DFT results

According to DFT (LDA), Zn3P2S8 in P-4n2 has a ΔE_f of -0.5 eV/atom. At the r2SCAN+D4 level, scacchite (MnCl₂) shows a ΔE_f of -1.7 eV/atom. In the lab, it shows a formation enthalpy of -115.2 kcal/mol, or -1.665 eV/atom (CdCl2 type, 298 K). At the SCAN level, Sr3Cu2Sc2O5S2 in I4/mmm shows a ΔE_f of -2.7 eV/atom. At the vdW-DF2 level, α-Bi₂O₃ in P2₁/c, monoclinic shows a ΔE_f of -1.4 eV/atom. Measurements on Bi2O3 (P21/c) find a formation enthalpy of -574 kJ/mol (monoclinic, 298 K). According to r2SCAN0, CoTiO₃ in R3̄, rhombohedral has a ΔE_f of -2.8 eV/atom. Experiment gives CoTiO3 (R-3) a formation enthalpy of -1207 kJ/mol, or -2.5027 eV/atom (298 K). At the r2SCAN+rVV10 level, Ti₄O₇ in P1̄, triclinic shows a ΔE_f of -3.3 eV/atom. In the lab, Ti4O7 (P-1) shows a formation enthalpy of -3404.5 kJ/mol (single crystal, 298.15 K, 3rd law equilibria). According to revTPSS, RhAs₃ in Im3̄, cubic has a ΔE_f of -0.4 eV/atom. At the revPBE+D3 level, Ba₄Ru₃O₁₀ in Cmce, orthorhombic shows a ΔE_f of -1.9 eV/atom. According to DFT-PBEsol, NaSmP₂S₆ in P2₁/c, monoclinic has a ΔE_f of -1.0 eV/atom. At the vdW-DF3-opt2 level, YNiAl2 in Cmcm shows a ΔE_f of -0.7 eV/atom. According to BLYP, chalcocyanite (CuSO₄) has a ΔE_f of -1.0 eV/atom. In experiments on it, the formation enthalpy is -184.36 kcal/mol, or -1.3324 eV/atom (chalcocyanite). According to optB86b-vdW, Sc5Sn3 in P63/mcm has a ΔE_f of -0.7 eV/atom. At the vdW-DF2 level, Cs₂W₃O₉(TeO₃) in P6₃, hexagonal shows a ΔE_f of -2.3 eV/atom. At the HSE06+D3 level, TiN shows a ΔE_f of -2.0 eV/atom. In the lab, it shows a formation enthalpy of -338.1 kJ/mol (cubic, 298 K). At the SCAN level, wurtzite CdS in P6₃mc, hexagonal shows a ΔE_f of -0.8 eV/atom. When CdS (P63mc) is measured, the formation enthalpy is -34.5 kcal/mol, or -0.748 eV/atom (α, wurtzite, 298 K). At the r2SCANh level, ZnSe shows a ΔE_f of -0.9 eV/atom. In the lab, it shows a formation enthalpy of -163 kJ/mol, or -0.8447 eV/atom (298 K). According to r2SCAN0, alpha-KHF2 in I4/mcm has a ΔE_f of -2.5 eV/atom. As measured, it has a formation enthalpy of -221.72 kcal/mol, or -2.4037 eV/atom (α, 298 K). At the r2SCAN+rVV10 level, La5Ge3 in P63/mcm shows a ΔE_f of -0.8 eV/atom. According to r2SCAN0, chalcopyrite TlCuSe₂ has a ΔE_f of -0.4 eV/atom. Experimentally, it has a formation enthalpy of -98 kJ/mol, or -0.254 eV per atom (at 298 K, by electromotive force measurements). At the DFT (LDA) level, pyrochlore Nd₂Zr₂O₇ shows a ΔE_f of -3.8 eV/atom. When it is measured, the formation enthalpy is -967.24 kcal/mol (298 K). At the revPBE+D3 level, Zn₂Mo₃O₈ in P6₃mc, hexagonal shows a ΔE_f of -1.7 eV/atom. According to vdW-DF3-opt2, chalcopyrite AgAlTe₂ has a ΔE_f of -0.3 eV/atom. At the PBE+D3 level, C14 ZrAl2 in P63/mmc shows a ΔE_f of -0.6 eV/atom. As measured, it has a formation enthalpy of -0.508 eV per atom (give or take 0.024, at 298 K, from a review of thermodynamic studies). At the PBE0 level, BaCuB₂O₅ in C2, monoclinic shows a ΔE_f of -2.4 eV/atom. According to revTPSS, orpiment (As₂S₃) has a ΔE_f of -0.1 eV/atom. As measured, it has a formation enthalpy of -85.8 kJ/mol (α, orpiment, 298.15 K). According to DFT-r2SCAN, NaYbP2S6 in P-1 has a ΔE_f of -1.0 eV/atom. According to DFT-HSE06, anglesite (PbSO₄) in Pnma, orthorhombic has a ΔE_f of -1.5 eV/atom. In experiments on it, the formation enthalpy is -918.4 kJ/mol (BaSO4 type, 298 K). At the HSE06+D3 level, MoI₂ in Cmce, orthorhombic shows a ΔE_f of -0.4 eV/atom. In experiments on it, the formation enthalpy is -105 kJ/mol. According to r2SCAN+rVV10, perovskite RbMnF₃ in Pm3̄m, cubic has a ΔE_f of -3.0 eV/atom. According to BEEF-vdW, Hg₇InS₆Cl₅ in P1̄, triclinic has a ΔE_f of -0.4 eV/atom. At the PBE0 level, α-ZrSi in Pnma, orthorhombic shows a ΔE_f of -1.0 eV/atom. In experiments on it, the formation enthalpy is -37 kcal/mol (FeB type, 298 K). According to SCAN, trippkeite (CuAs₂O₄) has a ΔE_f of -1.2 eV/atom.